Simulation summary

Fe3Co3S8 (R-3m)
functional: LDA
density of states within about 0.4 eV of the Fermi energy: 0.860 states/eV per atom
spin polarisation in the vicinity of the Fermi level: -28.48 %
highest spin moment of any atom: 1.371 μB

Li2LuCl5 (I4/m)
functional: SevenNet-l3i5 (machine-learned potential)
cell volume per atom: 24.2 A^3/atom

orthorhombic TiNiSi (Pnma), -3% uniaxial strain along [010]
functional: PBE
density of states within about 0.4 eV of the Fermi energy: 0.540 states/eV per atom
E_strain: 7.123 meV/atom
applied uniaxial stress (σ > 0 for tension): -5.516 GPa

cubic AgMo7 (Im-3m)
functional: SevenNet-0 (machine-learned potential)
polycrystalline shear modulus in the Voigt-Reuss-Hill approximation: 31.79 GPa
VRH Young's modulus: 90.98 GPa
C11: 263.7 GPa
C12: 197.3 GPa
C44: 30.89 GPa
isotropic Poisson ratio (VRH): 0.431

tetragonal ordered CdS0.5Se0.5 (P4/mmm)
functional: WC
computed band gap: 0.00 eV

La2CoIn5Ga5 (I-4m2)
functional: PBE
cell volume per atom: 23.8 A^3/atom

monoclinic IrPd2Au3 (C2/m), -1.6% biaxial strain in the (100) plane
functional: PET-OMAD-S (machine-learned potential)
E_strain: 6.152 meV/atom
average in-plane stress (tensile positive): -3.864 GPa

carbon (C), 2D slab, -2% uniaxial strain in its plane, at right angles to a shortest lattice vector
functional: PBE
E_strain: 11.71 meV/atom
uniaxial membrane stress (negative in compression): -7.117 N/m

rhombohedral TaZrC2 (R-3m)
functional: PET-OMat-S (machine-learned potential)
bulk modulus: 263 GPa

Si2Mo2CN (Cmmm)
functional: PW91
computed band gap: 0.00 eV

fcc calcium (Fm-3m)
functional: PBE
cell volume per atom: 42.2 A^3/atom
measured: volume 43.63 Å³/atom (299 K, diffraction)

InGaAlN3 (Cc), +1.6% uniaxial strain along [010], other dimensions held
functional: PBE
E_strain: 2.799 meV/atom
applied uniaxial stress (σ > 0 for tension): 4.499 GPa

trigonal TiSnS4 (P-3m1)
functional: MACE-MPA-0+D3(BJ) (machine-learned potential)
lowest zone-center optical phonon frequency (negative if imaginary): 37.28 cm-1

rock-salt aluminum nitride, -2% biaxial strain in the (111) plane
functional: MEAM (force field)
E_strain: 16.29 meV/atom
average in-plane stress (tensile positive): -16.06 GPa

KFeZr2O6 (Amm2)
functional: PBEsol
remark: not the ground state
highest spin moment of any atom: 3.503 μB

Bi2Sb2SeTe5, 2D slab
functional: optB86b-vdW
remark: doubtful
IP: 5.21 eV

Y2C2IBr, 2D slab, -1.5% uniaxial strain in its plane, at right angles to a shortest lattice vector
functional: PBE
remark: doubtful
work function Φ: 4.51 eV

orthorhombic zinc silicon nitride (Pna21), +1% uniaxial strain along [100]
functional: optB88-vdW
computed band gap: 3.53 eV

1T-nickel ditelluride (P-3m1), +1% biaxial strain in the (0001) plane
functional: PBE+D3(BJ)
computed band gap: 0.00 eV
measured: unstrained NiTe2 (P-3m1): band gap 0 eV (a metal, no gap)

trigonal tantalum carbide (TaC) (P3m1), at 2 GPa
functional: PBEsol
density of states within about 0.4 eV of the Fermi energy: 0.402 states/eV per atom

tetragonal RuRh2Co2 (I4/mmm)
functional: r2SCAN+rVV10
density of states within about 0.2 eV of the Fermi energy: 1.003 states/eV per atom
spin polarisation in the vicinity of the Fermi level: -30.89 %
highest spin moment of any atom: 1.994 μB

rhombohedral GaLuO3 (R3)
functional: PBEsol
polycrystalline shear modulus in the Voigt-Reuss-Hill approximation: 67.45 GPa
VRH Young's modulus: 175.9 GPa
C11: 309.7 GPa
C12: 121.6 GPa
C13: 75.46 GPa
C33: 215.3 GPa

monoclinic Sn2GeSb (Cm)
functional: PBE+D3
remark: without LO-TO splitting
highest Γ-point phonon frequency: 151 cm-1

Hf4PtS8TeSe, 2D slab
functional: HSE06@PBE
remark: doubtful: the k-points may have missed a band edge, or a crossing of bands
computed band gap: 0.67 eV